VRu2Zn in P4/mmm, at 16 GPa by PBEsol (remark: without LO-TO splitting) → maximum zone-center phonon frequency (no LO-TO splitting) 283 1/cm
Ga4SiGeTe2 in I-4, No. 82 by PET-OMat-S (machine-learned potential) → shear sound speed (polycrystalline) 2.383 km s⁻¹, elastic Debye temperature θ_D 261.6 K
Ba2SrS3 in P-3m1 by r2SCAN → unit cell dimension a 4.449 Å, unit-cell edge length c 10.93 Å, density 4.063 g/cm³, mean nearest-neighbour (NN) spacing 3.131 Å
TaCu2 in I4/mmm by BEEF-vdW → lowest zone-centre optic mode frequency (negative when imaginary) 132.2 1/cm
NbOsSb in F-43m, No. 216 by r2SCAN → unit cell dimension a 6.200 Å, density 11.28 g/cm³, mean nearest-neighbour (NN) spacing 2.685 Å
CuPt-ordered Ga2AsSb in R3m, No. 160, -1.5% equibiaxial strain in (0001) by TASK → calculated band gap 0.17 eV [measured: unstrained GaAs0.5Sb0.5 (alloy, F-43m): band gap = 0.81 eV]
Co4PtAl5 in P4/mmm, No. 123, +3.38% shear, axes [110] and [001] by HSE12s+SOC → electronic density of states near the Fermi level (within about 0.2 eV) 0.131 states/eV per atom, ΔE vs. the undeformed cell 4.957 meV atom⁻¹, shearing stress (τ) 4.336 GPa
L11 PtCu in R-3m, +3% biaxial strain in the (11-20) plane by r2SCAN → mean atomic volume 14.1 Å^3/atom
Ga2B4As3Sb3 in P3m1, No. 156 by PBEsol → C33 218.9 GPa, C44 57.76 GPa, Poisson's ratio ν_H in the Hill approximation 0.209, H_V (empirical estimate) 10.16 GPa, polycrystalline longitudinal sound velocity 5.645 km s⁻¹, shear sound speed (polycrystalline) 3.424 km s⁻¹
Pb3Sn2Se4Te in R3m, +6.75% shear strain between [0001] and [1-100] by HSE06 → calculated band gap 0.42 eV
BaCaPBr in R-3m, No. 166 by LDA → mean atomic volume 30.9 Å^3/atom
Ba2N2H in C2/c, No. 15 by r2SCAN → unit cell dimension a 14.18 Å, unit-cell edge length b 4.250 Å, unit-cell edge length c 7.099 Å, density 4.846 g/cm³, mean nearest-neighbour (NN) spacing 2.118 Å, angle between the a and c axes of the conventional cell 103.3 deg
Al3BP3Sb in P3m1, No. 156, at 2 gigapascals by PBEsol (remark: without LO-TO splitting) → maximum zone-center phonon frequency (no LO-TO splitting) 537 1/cm
defect stannite ZnIn2Se4 in I-42m, No. 121 by r2SCAN → calculated band gap 1.35 eV [measured: ZnIn2Se4 (I-42m): band gap = 1.82 eV (film, 293 K, optical absorption)]
SiH4 in C2/c, No. 15, at 8 gigapascals by r²SCAN+rVV10 → mean atomic volume 7.9 Å^3/atom
Mn2PtPd in P4/mmm by PBEsol (remark: not the ground state) → polycrystalline longitudinal sound velocity 4.605 km s⁻¹, shear sound speed (polycrystalline) 2.328 km s⁻¹, elastic Debye temperature θ_D 319.4 K
PtPdNi4 in F-43m, on the lattice of MnPdNi4 by mBEEF → electronic density of states near the Fermi level (within about 0.2 eV) 0.939 states/eV per atom, spin polarization P close to the Fermi level -70.87 %, largest atomic spin magnetic moment 0.759 μ_B
Cr5Pt in Cmmm, No. 65 by PBEsol (remark: doubtful) → lowest zone-centre optic mode frequency (negative when imaginary) 73.78 1/cm
Rh2ZnAl in Fm-3m, +1% uniaxial strain along [001] by SOGGA11 → calculated band gap 0.00 eV
LaSrMgIn in F-43m by PBEsol → formation enthalpy -0.29 eV per atom
Ag2PbGeS2Se2 in C2 by PET-MAD-S 1.6 (machine-learned potential) → formation enthalpy -0.39 eV per atom
CoPd5 in Cmmm by PBEsol → lowest zone-centre optic mode frequency (negative when imaginary) 128.3 1/cm
Ta2Ti3CN4 in P-6m2, No. 187 by HSE06 → electronic density of states near the Fermi level (within about 0.2 eV) 0.162 states/eV per atom, spin polarization P close to the Fermi level -25.22 %, largest atomic spin magnetic moment 0.663 μ_B
SrCa3Ag8 in Cm by SevenNet-l3i5 (machine-learned potential) → formation enthalpy -0.30 eV per atom